First-principles data

compound & symmetry & theory & average volume per atom [Å^3/atom] & experiment \\
\hline
NiAs-type PtSn & P63/mmc & MS0 & 19.8 & volume = 19.78 Å³/atom (diffraction) \\